Tl2CuAlS3 (Cm); r2SCAN+rVV10; volume: 23.9 Å³/atom
PbZrSi2O8 (I-4); r2SCAN+rVV10; formation energy: -2.68 eV/atom
Ag$_2$WS$_4$ (#121); DFT-r2SCAN; formation energy: -0.38 eV/atom
LuBiO$_2$Cl$_2$ (#11); r2SCAN+D4, averaged at 300 K; mean hole mass: 1.65 mₑ
TbPdAl(11$\bar{2}$1) surface (#189); RPBE; adsorption energy of whole N2 in RPBE: -0.38 eV
RbRaBaPt (P3m1); r2SCAN+rVV10; volume: 55.0 Å³/atom
Rh6PbSi4 (P-6m2); DFT-PBE; formation energy: -0.67 eV/atom
1000 °C-grown GaP + 35% GaAs alloy (anion share 0.45, Be dopant at 10^18.95 atoms/cm³); HSE (33% exact exchange) defect energies in mass action (remark: in holes, at the solubility limit); log10 of the doping limit per cm³: 19.69
Ir$_3$Pt (#166); DFT-r2SCAN; net magnetic moment: 0.00 μB/atom
TaS2Cl2 (C2/m), (001) surface; band alignment in G0W0 (on r2SCAN's bands); ionisation energy by G0W0: 6.27 eV; electron affinity by G0W0 at the most stable face: 3.51 eV
ThRhGeSi2 (I4mm); DFT-r2SCAN; density: 8.46 g/cm³; energy above competing phases: 53 meV/atom; cohesive energy: 5.68 eV/atom; states at Fermi level: 0.31 per eV per atom
RbOH (#62); DFT-r2SCAN; net magnetic moment: 0.00 μB/atom
cubic Laves phase PuNi$_2$; DFT-r2SCAN; largest atomic moment: 4.66 μB; magnetisation: 0.00 T; size of the spin polarisation at Fermi level: 0.0 %; lead of parallel spins over the best other order: -143 meV per magnetic atom
Ge in Si(001) at −3% strain under Sb at Δμ = −0.57 eV; DFT-r2SCAN; surface energy: 0.985 J/m²; clearing potential: -0.983 eV; distance to a phase boundary: 0.41 eV
BaLuCu$_4$ (#191); DFT-r2SCAN; density: 7.52 g/cm³; energy above competing phases: 37 meV/atom; cohesive energy: 3.78 eV/atom; states at Fermi level: 0.53 per eV per atom
Al(0.09% Y) with Σ5(310) grain boundaries and 120 nm grain size; PBE segregation energy in McLean's isotherm; solute left in the grains: 0.000 at%
K$_3$ThSbO$_6$ (#167); DFT-r2SCAN; net magnetic moment: 0.00 μB/atom
CsLaSnH (#63); DFT-r2SCAN; net magnetic moment: 0.00 μB/atom
H$_3$CO–Si(μ-NH)Si–F surface dimer (strain ε = +1.5%); VASP (PBE, half hole); O 1s shift: -0.27 eV; Si 2p shift of the right atom: 1.60 eV
GdHI (#187), face: (0 0 1); r2SCAN, with faces that a learned potential relaxed and DFT didn't; formation energy of a 5 nm particle, from slabs that a learned potential relaxed and DFT didn't: -0.816 eV per atom
450 °C-grown SnS + 50% SnSe alloy (anion share 1, Na dopant at 10^19.1 atoms/cm³); our DFT code (r2SCAN); log10 of the holes per cm³: 19.92; log10 of the compensating charge per cm³: 12.89; log10 of the solubility per cm³: 20.34; supersaturation: -0.286 eV
NaTaMoO$_6$ (#46), element: Na, temperature: 600, vacancies: 2; PET-MAD corrected by r2SCAN+U, by classical dynamics (remark: an upper limit); log10 of Na's tracer diffusion coefficient (or its upper limit) at 600 K with 2% of its sites empty, in dynamics under a potential corrected by DFT: -7.65 cm²/s; log ionic conductivity of Na (or its upper limit) at 600 K with 2% of its sites empty: -3.07 log₁₀ of S/cm
CsSi$_3$P$_3$ (#10); DFT-HSE06; computed least direct gap: 1.97 eV
fluorite-type AuIn$_2$; DFT-PBE; volume: 24.9 Å³/atom; vs lab value: volume 22.91 Å³/atom (diffraction)
Ga$_4$Zr$_2$SnO$_{12}$ (#12); DFT-HSE06; computed band gap: 4.38 eV
SiH(NMe2)2(N1CCC1), 120 °C; B3LYP-D3(BJ); saddle energy on oxide: 0.11 eV; reaction energy on oxide: -0.81 eV
Zr$_2$HgH$_2$(1 0 3) surface (#139); r2SCAN+rVV10; work function: 4.21 eV
Zr$_2$ReOs (#225); DFT-r2SCAN; net magnetic moment: 0.00 μB/atom
rhombohedral BiAlO$_3$ (#161); DFT-HSE06; computed least direct gap: 4.22 eV; density: 8.49 g/cm³; energy above competing phases: 70 meV/atom; vs lab value: density 8.201 g/cm³ (perovskite, from unit-cell volume)
Me2BSMe at 450 °C; B3LYP-D3(BJ) saddle energies with OrbMol vibrations in transition-state theory and a hole-coating simulation; log10 of the exposure that coats the hole, in Pa·s: 5.58; log10 of the slower surface's coated share: -0.13
Fe Σ3(111) grain boundary co-doped with C and W; spin-polarised PBE; segregation energy: -0.743 eV per solute; embrittling potency: -0.491 eV per solute; segregation energy of the least bound solute: -0.418 eV; boundary expansion: 0.881 Å
BaTaN$_2$(0 0 1) surface (#129); DFT-PBE; work function: 2.87 eV